orthorhombic Ni₅Zr in Cmmm, +0.8% uniaxial strain along [010] by HSE (remark: without LO-TO splitting) -> maximum zone-center phonon frequency (no LO-TO splitting) 254 cm-1
rhombohedral ClNa₂O₆Sc in R-3 by r²SCAN (remark: doubtful: two programs disagree under PBEsol) -> effective mass of electrons 0.80 m_0
tetragonal CuInNi₂ in I4/mmm by HSE12 -> lowest zone-center optical phonon frequency (negative if imaginary) 149.6 cm-1
GdOF in P4/nmm by B3LYP -> maximum local spin moment 6.843 μB
tetragonal HfPdRhZn in I-4m2, on the lattice of HfRhNiZn by SCAN -> density of states within about 0.2 eV of the Fermi energy 0.258 states/eV per atom, Fermi velocity averaged over the Fermi surface 7.509 10⁵ m/s
W3Ta2C5 in P-6m2, on the lattice of W3Mo2C5 by LDA -> density of states within about 0.2 eV of the Fermi energy 0.400 states/eV per atom
tetragonal MgTi in P4/nmm by HISS -> lowest zone-center optical phonon frequency (negative if imaginary) 133.3 cm-1
hexagonal InLaO₃ in P6₃/mmc, +2.4% biaxial strain in the (0001) plane by GGA-PBEsol (remark: without LO-TO splitting) -> maximum zone-center phonon frequency (no LO-TO splitting) 630 cm-1
HfAg2 in P4/nmm, at 2.5 GPa by r²SCAN -> lowest zone-center optical phonon frequency (negative if imaginary) 66.90 cm-1
tetragonal F₂Mn₂OSr₂Te₂ in I4/mmm, -1.5% uniaxial strain along [110], other dimensions held by GGA-PBEsol (remark: without LO-TO splitting) -> maximum zone-center phonon frequency (no LO-TO splitting) 362 cm-1
tetragonal CuO in P4₂/mmc, +4.5% biaxial strain in the (100) plane, other dimensions held by HSE (remark: without LO-TO splitting) -> maximum zone-center phonon frequency (no LO-TO splitting) 438 cm-1; vs measured: unstrained CuO (monoclinic tenorite, C2/c): highest zone-centre phonon 633.5 cm⁻¹ (powder, in situ Raman)
orthorhombic AgO₂Pd in Pmmm, +2% biaxial strain in the (001) plane by r²SCAN -> longest Pd–X distance (X = first-shell neighbor) 2.015 Å, out-of-plane strain ε⊥ for the (001) orientation -1.854 %